- RbBeCl3 (Cmc21), +1.6% uniaxial strain along [001]: DFT-r2SCAN lattice parameter a 6.898 Å, unit cell dimension c 5.851 Å, crystallographic density D_x 2.450 g/cc, mean nearest-neighbour distance 2.275 Å, shortest bond length from Rb to its first coordination sphere 3.367 Å, maximum distance from Rb to its first-shell neighbors 3.871 Å
- AuAg4In (P3m1): DFT-r2SCAN lattice parameter a 3.005 Å, unit cell dimension c 14.06 Å, crystallographic density D_x 11.22 g/cc, mean nearest-neighbour distance 2.896 Å
- monoclinic Cu4Al (#12): DFT-r2SCAN lattice parameter a 8.125 Å, b 3.604 Å, unit cell dimension c 5.739 Å, crystallographic density D_x 7.823 g/cc, mean nearest-neighbour distance 2.552 Å, conventional-cell β 134.7 °
- tetragonal Mn2NiGe (#123): DFT-r2SCAN lattice parameter a 3.797 Å, unit cell dimension c 3.691 Å, crystallographic density D_x 7.527 g/cc, mean nearest-neighbour distance 2.648 Å, Mn–neighbour distance averaged over the 12 closest atoms 2.660 Å
- trigonal Ga6P2AsSb3 (#156), +3.6% uniaxial strain along [0001]: DFT-r2SCAN lattice parameter a 4.104 Å, unit cell dimension c 20.94 Å, crystallographic density D_x 5.004 g/cc, mean nearest-neighbour distance 2.508 Å, shortest bond length from Ga to its first coordination sphere 2.410 Å, maximum distance from Ga to its first-shell neighbors 2.729 Å
- beta-WB: DFT-PBEsol lattice parameter a 3.152 Å, b 8.440 Å, unit cell dimension c 3.087 Å, crystallographic density D_x 15.75 g/cc, mean nearest-neighbour distance 2.087 Å [experimental value: a = 3.135, b = 8.454, c = 3.066 Å (on the paper's own axes), density = 16 g/cm³ (β)]
- tetragonal YC2 (I4/mmm), -2% biaxial strain in the (001) plane: DFT-r2SCAN lattice parameter a 3.603 Å, unit cell dimension c 6.198 Å, crystallographic density D_x 4.661 g/cc, mean nearest-neighbour distance 1.680 Å, shortest bond length from C to its first coordination sphere 1.294 Å, maximum distance from C to its first-shell neighbors 1.294 Å [experimental value: unstrained YC2 (CaC2 type, I4/mmm): a = 3.664, c = 6.169 Å (297 K, neutron diffraction), density = 4.528 g/cm³]
- HgI2Cl (P1): HSE06+D3 lattice parameter a 7.012 Å, b 7.317 Å, unit cell dimension c 7.645 Å, crystallographic density D_x 5.028 g/cc, mean nearest-neighbour distance 2.491 Å, ⟨d_NN⟩ for Cl 2.326 Å
- FrBrCl (C2/m): DFT-PBEsol lattice parameter a 21.92 Å, b 4.841 Å, unit cell dimension c 4.841 Å, crystallographic density D_x 4.483 g/cc, mean nearest-neighbour distance 2.894 Å, Fr–neighbour distance averaged over the 5 closest atoms 3.496 Å
- tetragonal MgZnTe2 (#115): DFT-r2SCAN lattice parameter a 4.431 Å, unit cell dimension c 6.336 Å, crystallographic density D_x 4.604 g/cc, mean nearest-neighbour distance 2.698 Å, shortest bond length from Te to its first coordination sphere 2.671 Å, maximum distance from Te to its first-shell neighbors 2.778 Å
- wurtzite BP, +3% uniaxial strain along [11-20]: DFT-r2SCAN lattice parameter a 3.203 Å, unit cell dimension c 5.285 Å, crystallographic density D_x 2.908 g/cc, mean nearest-neighbour distance 1.959 Å, shortest bond length from P to its first coordination sphere 1.959 Å, maximum distance from P to its first-shell neighbors 1.988 Å [experimental value: unstrained BP (cubic, F-43m): density = 2.97 g/cm³]
- ε-Ti2N (#136), -3% biaxial strain in the (110) plane: DFT-PBEsol lattice parameter a 4.869 Å, unit cell dimension c 2.913 Å, crystallographic density D_x 5.284 g/cc, mean nearest-neighbour distance 2.013 Å, shortest bond length from Ti to its first coordination sphere 1.995 Å, maximum distance from Ti to its first-shell neighbors 2.080 Å [experimental value: unstrained Ti2N (P42/mnm): density = 4.913 g/cm³ (X-ray density); unstrained Ti2N (rutile, P42/mnm): a = 4.945, c = 3.034 Å]
- monoclinic AuGeAs2 (#12): DFT-r2SCAN lattice parameter a 11.30 Å, b 3.662 Å, unit cell dimension c 4.146 Å, crystallographic density D_x 8.624 g/cc, mean nearest-neighbour distance 2.558 Å, conventional-cell β 109.8 °
- monoclinic SnSiGe2 (#12): DFT-r2SCAN lattice parameter a 13.72 Å, b 4.111 Å, unit cell dimension c 7.146 Å, crystallographic density D_x 4.883 g/cc, mean nearest-neighbour distance 2.461 Å, conventional-cell β 99.84 °
- rhombohedral EuOH (#166), -1.5% biaxial strain in the (0001) plane: DFT-PBEsol lattice parameter a 3.760 Å, unit cell dimension c 19.00 Å, crystallographic density D_x 7.239 g/cc, mean nearest-neighbour distance 2.282 Å, shortest bond length from O to its first coordination sphere 2.243 Å, maximum distance from O to its first-shell neighbors 2.366 Å
- tetragonal GaAl2N3 (#119), at 3 GPa: DFT-r2SCAN lattice parameter a 3.109 Å, unit cell dimension c 13.15 Å, crystallographic density D_x 4.330 g/cc, mean nearest-neighbour distance 1.891 Å, shortest bond length from Al to its first coordination sphere 1.880 Å, maximum distance from Al to its first-shell neighbors 1.888 Å